| compound | symmetry | experimental value | theory | cell volume per atom [A^3/atom] |
|---|---|---|---|---|
| CsKTl₂O₂ | P-1, triclinic | - | MACE-MPA-0 (machine-learned potential) | 27 |
| ordered Al₀.₇₅In₀.₂₅N | Pm-3m, cubic | - | PBEsol | 10 |
| Ca₄InAuN₂ | Amm2, orthorhombic | - | r2SCAN+D4 | 21 |
| ordered Sn₀.₅Si₀.₅O₂ | I4₁md, tetragonal | - | PBE | 10 |
| CuPt-ordered InSb₀.₅As₀.₅ | R3m, rhombohedral | - | PBE | 33 |
| omega-Ti | - | Ti (P63/mmc): volume = 17.66 Å³/atom (diffraction) | PET-MAD-S 1.6 (machine-learned potential) | 17 |
| SnGeBi3SbTe8 | Cm | - | PBE+D3(BJ) | 32 |
| SnPb3Se2S2 | Pmm2 | - | PBEsol | 27 |
| In₂AlP₂Sb | Imm2, orthorhombic | - | r2SCAN | 27 |
| ordered CdSe₀.₂₅S₀.₇₅ | P-43m, cubic | - | revPBE+D3(BJ) | 26 |
| InAl₂As₃ | P3m1, trigonal | - | r2SCAN | 25 |
| TiRhCoAl | P4mm | - | PBEsol | 13 |
| CaMg3F8 | Pm-3m | - | PBEsol | 11 |
| Pd₃Li | Pm-3m, cubic | - | PET-OMat-S (machine-learned potential) | 15 |
| Cu₂HgSiSe₄ | C2, monoclinic | - | PET-OMAD-S (machine-learned potential) | 22 |
| BaSrTi₂O₆ | Fm-3m, cubic | - | WC | 12 |
| Ti₄AuZn | C2/m, monoclinic | - | PET-OMat-S (machine-learned potential) | 17 |
| Cd2SSe | P3m1 | - | PET-OMat-S (machine-learned potential) | 28 |
| InGaSc₂O₆ | Cm, monoclinic | - | MACE-MPA-0 (machine-learned potential) | 13 |
| hafnon (HfSiO₄) | - | volume = 10.73 Å³/atom (diffraction) | PET-OMat-S (machine-learned potential) | 11 |
| SiGeC₄N₈ | P-43m, cubic | - | r2SCAN | 22 |
| TiBi2AlO6 | R-3 | - | PBEsol | 11 |
| SrPb3 | Pm-3m | SrPb3 (P4/mmm): volume = 30.84 Å³/atom (diffraction) | MACE-MPA-0 (machine-learned potential) | 32 |
| Sn2ZrGeSi4O16 | Fmmm | - | r2SCAN | 10 |